Simulation summary

Ag3AsSe3 (No. 161), -0.75% biaxial strain in the (0001) plane by r²SCAN -> V/N 23.9 A^3/atom [experiment: unstrained Ag3AsSe3 (R3c): volume 23.06 Å³/atom (diffraction)]
In2AlGa2P4As (No. 8), -1.2% uniaxial strain along [100] by GGA-PBEsol -> V/N 22.5 A^3/atom
Ta2Al3 (No. 63), at 20 GPa by PET-OMat-S (machine-learned potential) -> V/N 14.8 A^3/atom
GaNbO4 (gallium niobate) (No. 65) by r²SCAN -> V/N 10.9 A^3/atom [experiment: GaNbO4 (C2): volume 12.59 Å³/atom (diffraction)]
RhAgIr6 (No. 123) by r²SCAN -> V/N 14.4 A^3/atom
Rb2ZnSnTe4 (No. 121) by PET-OMAD-S+D3(BJ) (machine-learned potential) -> V/N 31.2 A^3/atom
WSSe (No. 6), +1.5% uniaxial strain along [001] by PET-MAD-S 1.6+D3(BJ) (machine-learned potential) -> V/N 19.6 A^3/atom
LiAgCu4Ga2S8 (No. 38), -1% biaxial strain in the (010) plane by GGA-PBEsol -> V/N 18.3 A^3/atom